Calculated properties

Crystal	Symmetry	System	Theory	Result	lab value
Ba2NiUO6	Fm-3m	-	r²SCAN+U	ΔE$_{f}$ -2.94 eV per atom	-
MgMo$_{2}$O$_{7}$	R$\bar{3}$	-	DFT (r2SCAN)	ΔE$_{f}$ -2.31 eV per atom	-
PbSr$_{2}$	Fm$\bar{3}$m	-	hybrid DFT (HSE06)	computed band-gap energy 0.74 eV	-
Cl$_{6}$KMn$_{4}$N	P3	-	r²SCAN+U	magnetic moment 0.00 μB per atom	-
As$_{4}$Ba$_{2}$FeMn$_{3}$	P4$_{2}$/mcm	-	DFT (r2SCAN)	calculated density 5.76 g/cm³; formation energy with respect to competing phases 41 meV per atom; E$_{coh}$ 3.86 eV per atom; D(E$_{F}$) 0.34 per eV per atom	-
AgF	P6$_{3}$/mmc	-	r²SCAN+rVV10	volume per atom 13.8 Å3/atom	AgF (Fm-3m): volume = 14.89 Å³/atom (diffraction)
Cl$_{6}$GdNaPb	P$\bar{1}$	-	DFT (r2SCAN)	calculated density 4.07 g/cm³; formation energy with respect to competing phases 8 meV per atom; E$_{coh}$ 3.83 eV per atom	-
BH$_{3}$Mg$_{3}$O$_{6}$	P6$_{3}$/m	-	r²SCAN+rVV10	volume per atom 8.4 Å3/atom	volume = 8.27 Å³/atom (diffraction)
Be4SiN4	Pmma	-	DFT (PBE)	calculated density 2.97 g/cm³; E$_{coh}$ 5.59 eV per atom	-
Mg$_{4}$O$_{5}$Zn	I4/m	-	DFT (r2SCAN)	rigidity modulus 120.4 GPa; elastic modulus (E) 293 GPa	-
Li2MgSiSe4	Pna21	-	r²SCAN+rVV10	volume per atom 23.5 Å3/atom	-
MgRh$_{2}$Se$_{4}$	Fd$\bar{3}$m	-	DFT (r2SCAN)	bulk modulus B$_{0}$ 88 GPa	-
OPb	P$\bar{4}$3m	-	r²SCAN+rVV10	computed band-gap energy 1.39 eV	OPb (phase not stated): band gap = 1.9 eV (298 K)
Br$_{3}$ClLi$_{4}$	I$\bar{4}$2m	-	PBEsol, quasi-harmonic to first order	average linear thermal expansion coefficient at 300 K (PBEsol) 21.6 ×10⁻⁶ K⁻¹; average Grüneisen parameter at 300 K (PBEsol) 0.85; thermal pressure coefficient αK_T at 300 K (PBEsol) 1.34 MPa/K	-
CLaMn	P4$_{2}$/mmc	-	DFT (PBE)	ΔE$_{f}$ -0.02 eV per atom	-
tetragonal BaC2	I4/mmm	-	AFQMC on cohesion (against r²SCAN)	ΔE$_{coh}$ (AFQMC − DFT) -0.06 eV per atom	-
BiIrSSe$_{2}$	Pnma	-	r²SCAN+rVV10	magnetic moment 0.00 μB per atom	-
Lu$_{2}$Ni$_{2}$Pb	Immm	-	DFT (r2SCAN)	volume per atom 19.3 Å3/atom	-
KClO4	Cmcm	-	DFT (r2SCAN)	volume per atom 17.3 Å3/atom	KClO4 (Pnma): volume = 14.80 Å³/atom (120 K, diffraction)
KCoPO$_{4}$·H$_{2}$O	Pc	-	r²SCAN+U	current spin polarization P (maximized over direction) 0.0 %; max. AM spin splitting 0.00 eV; average altermagnetic spin splitting 0.000 eV; energy of the lowest non-altermagnetic order relative to the lowest altermagnetic order -0.6 meV per magnetic atom	-
F$_{4}$GaTl	P4/mbm	-	DFT (r2SCAN)	magnetic moment 0.00 μB per atom	-
Be$_{2}$MgN$_{2}$	P$\bar{3}$m1	-	r²SCANh	volume per atom 7.5 Å3/atom	volume = 7.70 Å³/atom (diffraction)
CrO$_{3}$Ti	R3c	transition: Curie	PBE force theorem, Monte Carlo	Curie temperature T$_{C}$ from force-theorem exchange parameters 457 K	-
Cl$_{5}$CuLi$_{4}$	P2/m	-	DFT (r2SCAN)	calculated density 2.57 g/cm³; E$_{coh}$ 3.42 eV per atom	-
ClHORb$_{2}$	P2$_{1}$/m	-	r²SCAN+rVV10	volume per atom 23.3 Å3/atom	-
CsGeScSe$_{3}$	Cmcm	-	the learned potential PET-MAD, at its own relaxed structure and not DFT's	equilibrium volume predicted by a machine-learned interatomic potential 32.04 Å3/atom; MLFF-predicted E$_{form}$ after MLFF relaxation -1.268 eV per atom; energy relative to competing phases from a machine-learning potential at its own optimized geometries 110 meV per atom	-
BaCl$_{6}$Cs$_{2}$Eu	Cmc2$_{1}$	-	DFT (PBE)	largest atom-resolved magnetic moment 6.82 μ_B; μ$_{0M}$ 0.20 T; ferromagnetic stabilization energy relative to the lowest competing magnetic order 0.0 meV per magnetic atom	-
ZrTi4N5	R-3m	-	DFT (PBE)	magnetic moment 0.00 μB per atom	-
hexagonal La$_{2}$O$_{2}$S	-	spin polarization neglected	DFT (r2SCAN)	calculated density 5.72 g/cm³; E$_{coh}$ 6.76 eV per atom	La2O2S (P-3m1): density = 5730 kg/m³
NbVO4	Cmmm	-	r²SCAN+U	computed band-gap energy 0.68 eV	-
CsSr2ReO6	P4/n	-	hybrid DFT (HSE06)	computed E$_{g}$ (direct) 3.12 eV	-
ClF$_{2}$RbSn	Cmc2$_{1}$	-	hybrid DFT (HSE06)	volume per atom 28.7 Å3/atom	-